Computed values

With HSE06@PBE, we obtain for LaBiAl2O6 in R32 a calculated electronic band gap of 3.9 eV. Calculations on In3AlO6 in R32, rhombohedral (38% unlike-species pairs, R3 ordering) with SevenNet-0 (machine-learned potential) yield a formation enthalpy of -1.9 eV per atom. With PBE, we obtain for TiSi3O8 in Immm an a-axis length of 5.546 Å, a unit-cell parameter b of 6.086 Å, a length of lattice vector c of 6.200 Å, a density of 4.128 g/cm3 and an average nearest-neighbor distance ⟨d_NN⟩ of 1.797 Å. With r2SCAN, we obtain for Cs2PbO3 in Cmc2_1, orthorhombic (+2% [001] uniaxial strain) a calculated electronic band gap of 1.7 eV. Calculations on PbCdSTe in Pmmn with PW91 (remark: doubtful: it includes the strain energy of another functional's geometry) yield a formation enthalpy of -0.4 eV per atom. With LDA, we obtain for zinc metasilicate in Ibam, orthorhombic (+1% [010] uniaxial strain) a m_e* of 0.45 mₑ. With PET-OMat-S (machine-learned potential), we obtain for La5AlO9 in P3m1, trigonal a mean atomic volume of 15 Å³/atom. Calculations on ScGaGeO in R-3m, rhombohedral with r2SCAN yield a mean atomic volume of 16 Å³/atom. Calculations on Al7GaP4As4 in Pmm2, orthorhombic with PBE yield a m_e* of 0.31 mₑ. With PBE+D3(BJ), we obtain for NbWS3Te in P3m1 (+0.8% biaxial strain in the (0001) plane) an average DOS within approximately ±0.2 eV of the Fermi level of 0.471 states/eV per atom, an E_strain of 1.655 meV/atom and an average in-plane normal stress (+ tensile, − compressive) of 1.828 GPa. With r2SCAN+D4, we obtain for Mg5ZnSe6 in R3, rhombohedral a m_e* of 0.21 mₑ. With PBEsol, we obtain for HfTiNb2O8 in C222, orthorhombic a formation enthalpy of -2.9 eV per atom. Calculations on RbInS2 in I-42d, tetragonal with PBEsol yield a calculated E_g^dir of 1.866 eV. Calculations on AgIn in P4/mmm with PET-OMat-S (machine-learned potential) yield a min. optical phonon freq. at Γ (imag. as negative) of 74.76 1/cm. Calculations on Sc4Mn7Al in P-3m1 (-2% uniaxial strain along [11-20]) with SCAN yield an average DOS within approximately ±0.4 eV of the Fermi level of 1.016 states/eV per atom. Calculations on TaZn2 in Fd-3m, cubic (+1% [111] uniaxial strain, lateral dimensions fixed) with PBE yield a calculated electronic band gap of 0.0 eV. With r2SCAN, we obtain for zinc-blende SiGe (+2.4% (110) biaxial strain) a mean atomic volume of 22 Å³/atom. Experiment gives GeS (Pnma) a band gap of 1.59 eV (single crystal, room-temperature absorption). With HSE06@PBE, we obtain for orthorhombic germanium monosulfide in Pnma, orthorhombic a calculated electronic band gap of 1.7 eV. Experimentally, unstrained Sc2MnSe4 (Fd-3m) has an ordered moment of 3.57 μB (for Mn, 1.25 K, neutron powder diffraction). With r2SCAN, we obtain for Sc2MnSe4 in Fd-3m, cubic (-4.5% [001] uniaxial strain) a maximum local spin moment of 4.337 μB. In the lab, Fe2TiO4 (Fd-3m) shows a bulk modulus of 147 GPa (spinel). With PET-OMat-S (machine-learned potential), we obtain for iron orthotitanate in Fd-3m, cubic a bulk elastic modulus of 153 GPa. Calculations on Cs4Au6S5 in P31m, trigonal (-1.5% [11-20] uniaxial strain, lateral dimensions fixed) with PBEsol yield an average nearest-neighbor distance ⟨d_NN⟩ of 2.613 Å, a min. Cs–1NN distance of 3.447 Å and a longest Cs–X distance (X = first-shell neighbor) of 4.407 Å. Calculations on CdZn2Ga2O6 in R3m, rhombohedral (constrained to the CdZn2In2O6 lattice) with HSE06 yield a calculated electronic band gap of 1.8 eV. With PBE, we obtain for W2S3Se in P3m1, trigonal a m_e* of 0.46 mₑ. With PBE, we obtain for La2BiAlO6 in P4/mmm a density of 6.998 g/cm3, an average nearest-neighbor distance ⟨d_NN⟩ of 2.139 Å, an a-axis length of 4.215 Å, a length of lattice vector c of 8.143 Å and a mean distance between the bismuth site and the 6 closest atoms of 2.170 Å.